r2SCAN+U gives RaCo2(PO4)2 (P-3) a theoretical energy gap of 3.90 eV.
Boltzmann equation in r2SCAN+rVV10, with Cd's mass set to 200.6 gives monoclinic Mg₂CdTe₃ (Cc) (temperature: 300, grain: 20, mass of: Cd, mass: 200.6) a κ_l,avg (300 K, BTE, r2SCAN, mass of one element modified) of 3.09 W/m·K, a phonon thermal conductivity κ_ph in the highest-κ direction at room temperature, from the Boltzmann equation with r2SCAN and a modified mass for one element of 3.34 W/m·K, a smallest principal component of the lattice thermal conductivity tensor at room temperature from the Boltzmann transport equation with r²SCAN and a modified mass for one element of 2.80 W/m·K, a κ_lat anisotropy ratio (max/min) at room temperature from the r2SCAN phonon BTE with mass substitution on a single element of 1.19, a mean phonon thermal conductivity of the isotopically pure crystal at room temperature from the Boltzmann transport equation in r2SCAN, with the mass of one element altered of 3.14 W/m·K and a mean phonon Γ/ω at room temperature (r2SCAN BTE, atomic mass of one species altered) of 1.31 %.
DFT (r2SCAN) gives Y2Ni2Hg (Immm) a fully quasi-harmonic mean linear thermal expansivity at room temperature computed with r2SCAN of 14.5 10⁻⁶/K and a fraction of the positive contribution to thermal expansion canceled by modes with negative Grüneisen parameters at room temperature (r2SCAN) of 0.00 %.
DFT (r2SCAN) predicts that the (101̄1) surface of hexagonal ErPdIn (P6̄2m) has a surface formation energy of 1.28 J/m^2.
DFT (r2SCAN) predicts that rhombohedral Tl₂In₁₇ (R3̄m) has a total magnetic moment per atom of 0.00 μB per atom.
r2SCAN with independent particles and HSE06's gap gives Ca₃Ga₂Si₃O₁₂ garnet an Abbe's number of 69.3.
G0W0 from r2SCAN, with spin-orbit coupling where it matters, averaged at 300 K, over all directions predicts that wurtzite BeTe (P63mc) has an average effective mass of holes in one-shot GW of 0.364 m_0.
Experiment gives CaMg2Bi2 (P-3m1) a thermal conductivity of 2.9 W/(m K) (polycrystal, 302 K, less the electrons' part). DFT-PBEsol gives trigonal CaMg₂Bi₂ (P3̄m1) (temperature: 300, grain: 20) a c-axis lattice thermal conductivity at room temperature (BTE, PBEsol) of 4.14 W/m·K.
hybrid DFT (HSE06) predicts that cubic V₂Si₂O₇ (Fd3̄m) has a theoretical minimum direct band gap of 3.66 eV.
r2SCAN+DMFT at 600 K with no U on the anions, paramagnetic gives monoclinic Ti₁₀O₁₃ (C2/m) a DMFT energy of the lowest plasmon for the most conductive or the average polarisation of 3.45 eV.
DFT (r2SCAN) gives tetragonal MnFe₂Co₄Ge (I4/mmm) a density of 8.56 g/cc, an energy relative to the most stable decomposition products of 6 meV/atom, a cohesive energy of 4.65 eV per atom and an electronic density of states at the Fermi level N(E_F) of 0.20 per eV per atom.
r2SCAN+rVV10 gives HgCd2Te3 (Cmc21) a bulk modulus B_0 of 43 GPa.